Computed values

Al2InAs3 (No. 36), -0.75% strain applied along the [001] axis
functional: r²SCAN+rVV10
calculated band gap: 1.7 eV

Au3In (No. 59)
functional: HISS
calculated band gap: 0.0 eV

Zn2LaBiO6 (No. 148), shear strain of +5.4% between the [11-20] and [1-100] directions
functional: DD-r²SCANH
calculated band gap: 4.1 eV

chalcopyrite AgGaSe2 (I-42d)
functional: WC
calculated band gap: 0.4 eV
experiment: band gap 1.8 eV (powder, optical band gap)